{"compound": "CsSnO6I", "space_group": "P312", "method": "PBE0+SOC", "V/N [Å^3/atom]": 18.5}
{"compound": "Ta2CrIr", "space_group": "P4/mmm, #123", "system": "P = 16 GPa", "method": "HSEsol", "V/N [Å^3/atom]": 14.2}
{"compound": "Cu2SiSe3", "space_group": "Imm2, #44", "method": "SevenNet-l3i5 (machine-learned potential)", "V/N [Å^3/atom]": 21.3}
{"compound": "HgIn4Sb4S", "space_group": "R3m, #160", "method": "AM05", "V/N [Å^3/atom]": 33.2}
{"compound": "PdSe2F", "space_group": "C2221", "system": "+3% uniaxial strain along [100]", "method": "r²SCAN", "V/N [Å^3/atom]": 19.3}
{"compound": "V4GaSnC2", "space_group": "P-6m2, #187", "method": "r²SCAN", "V/N [Å^3/atom]": 12.5}
{"compound": "PbS2", "space_group": "Pnnm", "method": "SevenNet-0 (machine-learned potential)", "V/N [Å^3/atom]": 28.9}
{"compound": "GaSnSb", "space_group": "P-3m1, #164", "method": "PBEsol", "V/N [Å^3/atom]": 30.9}
{"compound": "LaMnGa", "space_group": "P4/nmm", "method": "SevenNet-0 (machine-learned potential)", "remark": "not the ground state", "V/N [Å^3/atom]": 22.6}
{"compound": "In5As2Sb3", "space_group": "Imm2, #44", "method": "BEEF-vdW", "V/N [Å^3/atom]": 34.4}
{"compound": "PbO2", "space_group": "Pnnm", "system": "at 3 GPa", "method": "MACE-MPA-0 (machine-learned potential)", "remark": "doubtful", "V/N [Å^3/atom]": 14.5, "expt.": "PbO2 (P42/mnm) at ambient pressure: volume 13.88 Å³/atom (diffraction)"}
{"compound": "Hf5AlN4", "space_group": "I4/m, #87", "system": "P = 6 GPa", "method": "HSE06", "V/N [Å^3/atom]": 12.8}
{"compound": "Ca3Sn2PbTe6", "space_group": "C2/m, #12", "method": "PBEsol", "V/N [Å^3/atom]": 31.7}
{"compound": "BaAl4GeSi2", "space_group": "P4/mmm, #123", "method": "optB88-vdW", "V/N [Å^3/atom]": 22.2}
{"compound": "Sn3Se4Te2", "space_group": "P3m1, #156", "system": "P = 2 GPa", "method": "r2SCAN+D3(BJ)-ATM+SOC", "V/N [Å^3/atom]": 26.8}
{"compound": "zincblende cadmium(II) selenide", "method": "SevenNet-l3i5 (machine-learned potential)", "V/N [Å^3/atom]": 29.9, "expt.": "CdSe (P63mc): volume 28.05 Å³/atom (diffraction)"}
{"compound": "Ba5CaSi2O2", "space_group": "Imm2, #44", "method": "r²SCAN", "V/N [Å^3/atom]": 29.1}
{"compound": "barium metatitanate", "space_group": "R-3, #148", "method": "PBEsol", "V/N [Å^3/atom]": 14.0, "expt.": "BaTiO3 (R3m): volume 12.83 Å³/atom (diffraction)"}
{"compound": "Zr2PdIn", "space_group": "P4/mmm, #123", "method": "r2SCAN+D3(BJ)", "V/N [Å^3/atom]": 19.7}
{"compound": "HfSSe", "space_group": "P3m1, #156", "method": "HSE06+D3(BJ)", "V/N [Å^3/atom]": 22.5}
{"compound": "rocksalt strontium monosulfide", "space_group": "Fm-3m, #225", "system": "under uniaxial strain of +1.6% in the [111] direction", "method": "r²SCAN", "V/N [Å^3/atom]": 27.8, "expt.": "unstrained SrS (Fm-3m): volume 27.26 Å³/atom (diffraction)"}
{"compound": "NbAuLi", "space_group": "Cmme, #67", "system": "P = 9 GPa", "method": "SG4", "V/N [Å^3/atom]": 14.6}
{"compound": "CdZnSn", "space_group": "P63mc, #186", "method": "r²SCAN", "V/N [Å^3/atom]": 22.6}
{"compound": "Zr2S2SeTe", "space_group": "P3m1, #156", "method": "r2SCAN+rVV10", "V/N [Å^3/atom]": 25.5}
{"compound": "NiTeSe", "space_group": "P3m1", "method": "PBEsol", "V/N [Å^3/atom]": 19.4}
{"compound": "gamma-titanium monoaluminide", "space_group": "P4/mmm, #123", "method": "PET-OMAD-S (machine-learned potential)", "V/N [Å^3/atom]": 15.8}
{"compound": "MgAl2Se4", "space_group": "I422, #97", "method": "PET-OMat-S+D3(BJ) (machine-learned potential)", "V/N [Å^3/atom]": 22.6}
{"compound": "NbRhBi", "space_group": "F-43m, #216", "method": "HSE06", "V/N [Å^3/atom]": 20.6}
{"compound": "YHf2Rh3", "space_group": "P4/mmm, #123", "method": "PET-OMat-S (machine-learned potential)", "V/N [Å^3/atom]": 18.5}
{"compound": "Ga2AlAs3", "space_group": "I-4m2", "system": "at 0.5 GPa", "method": "GFN1-xTB (tight binding)", "V/N [Å^3/atom]": 23.0}
{"compound": "Tl2CdZnF6", "space_group": "P4/mmm, #123", "system": "P = 8 GPa", "method": "PET-MAD-S 1.6 (machine-learned potential)", "V/N [Å^3/atom]": 14.3}
{"compound": "CaCu4Bi2", "space_group": "R-3m", "method": "SOGGA", "V/N [Å^3/atom]": 18.8}